Simulation summary

formula	space group	system	expt.	method	remark	result
hafnium oxide (HfO2)	P42/nmc, tetragonal	(100) facet, d_slab = 19.5 Å	HfO2 (phase not stated): electron affinity = 2.5 eV	DFT (r2SCAN)	-	electron affinity 1.59 eV
indium gallium arsenide (In3Ga4As7)	Cm, monoclinic	neutral gallium on the indium site (Ga_In) (site 2 of 3), vs. pure elements, 42 atoms/cell	-	DFT (LDA)	doubtful: it includes the strain energy of another functional's geometry	formation energy -0.02 eV
α-ZrNI	Pmmn, orthorhombic	atomically thin sheet, 2L	-	r²SCAN+rVV10	-	hole mass (harmonic mean over directions) 0.315 m_e
VNbO4	I-4m2	-	-	PET-OMat-S (machine-learned potential)	-	volume 12.9 Å³/atom
titanium tantalum nickel germanide (Ti2TaNi3Ge3)	Amm2, orthorhombic	-	-	PET-OMat-S (machine-learned potential)	-	shear modulus (Hill average) 67.86 GPa; Young's modulus (Hill average) 178.8 GPa; highest zone-centre vibration of the computed cell 297.8 cm⁻¹; Poisson's ratio (Hill average) 0.317; longitudinal speed of sound in a polycrystal 5.378 km/s; transverse speed of sound in a polycrystal 2.783 km/s
Si	P-1, triclinic	substitutional phosphorus impurity (P_Si) (site 2 of 4), 1/32 substitution	-	SCAN	doubtful: it includes the strain energy of another functional's geometry	substitution energy 0.59 eV
Li-Ir-Ga compound LiIrGa2	-	slab model of the (110) surface, ~8 Å thick, outermost Li replaced by Mg	-	DFT-PBEsol	-	work function 3.92 eV
MnP-type ZrTe	Pnma, orthorhombic	(010) facet, d_slab = 9.3 Å	-	DFT-PBE	doubtful: it includes the strain energy of another functional's geometry	surface energy 0.95 J/m2
calcium palladium arsenide (CaPd2As2)	-	slab model of the (100) surface, roughly 9 angstroms thick, using the ordered phase's crystallographic axes	-	DFT-PBE	-	work function 4.12 eV
lutetium ruthenium silicide (LuRu2Si2)	I4/mmm, tetragonal	(100) facet, d_slab = 8.3 Å	-	DFT-PBE	-	work function 4.46 eV
Al2PAs	Cm, monoclinic	(010) facet, d_slab = 9.9 Å	-	DFT (r2SCAN)	-	ionization potential 5.79 eV
Ti2CN	P-3m1, trigonal	-	-	optB88-vdW	doubtful: it includes the strain energy of another functional's geometry	formation energy -1.28 eV/atom
W2SiGe3	Amm2	-	-	DFT-PBE	-	lattice constant a 4.688 Å; lattice constant b 4.689 Å; lattice constant c 8.183 Å; density 11.33 g/cm³; mean distance to the nearest neighbour 2.673 Å; shortest distance between two atoms 2.651 Å
indium gallium sulfide (InGaS2)	R3m, rhombohedral	atomically thin sheet, 1-layer	-	hybrid DFT (HSE06)	doubtful	electron affinity 3.81 eV
indium aluminum gallium oxide (InAlGa2O6)	R3, rhombohedral	-	-	PBEsol+D3(BJ)	doubtful	hole mass (harmonic mean over directions) 1.601 m_e
titanium tungsten oxide (TiWO5)	Pmn21, orthorhombic	(100) facet, d_slab = 5.7 Å	-	DFT-PBEsol	-	ionization potential 7.05 eV
Pt2GeSi	Pmn21	-	-	DFT (r2SCAN)	-	volume 15.8 Å³/atom
alpha-Li2O	-	(111) facet, d_slab = 13.4 Å	-	DFT-PBEsol	-	electron affinity 0.99 eV
NiAs-type CrSb	-	-	volume = 19.88 Å³/atom (diffraction)	DFT-PBE	-	volume 20.4 Å³/atom
full-Heusler MnCo2Si	-	-	saturation moment per atom = 1.268 μB (L2_1 full Heusler, 4 K, neutron diffraction)	DFT-PBEsol	-	magnetic moment 1.25 μB/atom
niobium tungsten chromium phosphide (NbW2CrP2)	P4mm, tetragonal	-	-	PET-OMat-S (machine-learned potential)	-	bulk modulus 201 GPa
cadmium zinc sulfide (Cd3Zn2S5)	Cm, monoclinic	(010) facet, d_slab = 4.0 Å	-	r²SCAN+D3(BJ)	-	electron affinity 3.59 eV
potassium copper sulfide (KCu3S2)	C2/m, monoclinic	(100) facet, d_slab = 13.2 Å	-	DFT (r2SCAN)	-	ionization potential 3.39 eV
Ge4S2SeTe	Pm, monoclinic	atomically thin sheet, 1-layer	-	GLLB-SC	-	calculated smallest direct gap 1.887 eV
Nb3Ta3P2N4	P1, triclinic	-	-	PET-OMAD-S (machine-learned potential)	-	shear modulus (Hill average) 130.4 GPa; Young's modulus (Hill average) 334.5 GPa; highest zone-centre vibration of the computed cell 529.3 cm⁻¹; energy of mixing from TaNbP2 and TaNbN2 in the C2 structure 283.1 meV/atom; Poisson's ratio (Hill average) 0.282; longitudinal speed of sound in a polycrystal 6.414 km/s
TaTiGe2Si2	C2, monoclinic	(100) facet, d_slab = 6.4 Å	-	DFT-PBE	doubtful: it includes the strain energy of another functional's geometry	surface energy 1.70 J/m2
Ge	I4/mmm, tetragonal	-	Ge (α, Fd-3m): density = 5.32 g/cm³	DFT (LDA)	-	lattice constant a 6.887 Å; lattice constant c 3.984 Å; density 5.105 g/cm³; mean distance to the nearest neighbour 2.427 Å; shortest distance between two atoms other than H 2.427 Å
tantalum oxide (Ta2O5)	Cmmm, orthorhombic	(010) facet, d_slab = 6.5 Å	bulk Ta2O5 (orthorhombic): band gap = 4.1 eV	PW91	-	calculated band gap 2.00 eV
Na-Bi compound Na3Bi	Fm-3m, cubic	neutral bismuth-site vacancy (V_Bi), 32-atom cell, Bi-rich growth conditions	-	TPSS	doubtful: it includes the strain energy of another functional's geometry	formation energy 2.44 eV
HgMgSeTe	R3m, rhombohedral	-	-	HSE06@PBE	-	calculated smallest direct gap 0.954 eV
Au-Cd-Sn compound AuCdSn2	P-3m1, trigonal	neutral hydrogen at an interstitial site (H_i), vs. pure elements, 36 atoms/cell	-	PET-MAD-S 1.6 (machine-learned potential)	-	formation energy 0.87 eV
silver indium telluride (AgInTe2)	R3m, rhombohedral	(11-20) facet, d_slab = 4.6 Å	bulk AgInTe2 (I-42d): band gap = 0.96 eV	DFT-PBEsol	-	calculated band gap 1.57 eV